Calculated properties

[PBE+D3(BJ)] Ag: bulk modulus K = 112 GPa; vs experiment: bulk modulus = 103 GPa (fcc, isothermal)
[DFT-LDA] W: bulk modulus K = 337 GPa; vs experiment: bulk modulus = 323 GPa
[DFT (PBE)] cubic K4SnTe4 (P-43m): bulk modulus K = 13 GPa
[revPBE+D3(BJ)] hcp Cd (P63/mmc): bulk modulus K = 56 GPa; vs experiment: bulk modulus = 46.7 GPa (298 K, isothermal)
[PET-OMat-S+D3(BJ) (machine-learned potential)] rhombohedral LiYNCl (R3m): bulk modulus K = 59 GPa
[DFT-LDA] tetragonal InGaTe2 (P4/mmm): bulk modulus K = 55 GPa
[SevenNet-l3i5 (machine-learned potential)] tetragonal Cu2SnO4 (I-42m) (remark: doubtful: it relaxed to a cell whose proportions differ from the given one's by over 8%): bulk modulus K = 60 GPa
[MACE-MPA-0 (machine-learned potential)] monoclinic Ba2Sc4ZrNbO12 (Pm): bulk modulus K = 145 GPa
[DFT (PBEsol)] orthorhombic Cs2Pb2Br3I3 (Pmmm): bulk modulus K = 19 GPa
[r2SCAN meta-GGA] Cs2NaInCl6 (Fm-3m): bulk modulus K = 23 GPa
[MACE-MPA-0 (machine-learned potential)] Ni (Fm-3m): bulk modulus K = 216 GPa; vs experiment: bulk modulus = 190 GPa (polycrystal, 300 K)
[DFT (PBEsol)] cubic Mn (Fm-3m): bulk modulus K = 311 GPa; vs experiment: Mn (cubic, I-43m): bulk modulus = 125 GPa (293 K, adiabatic)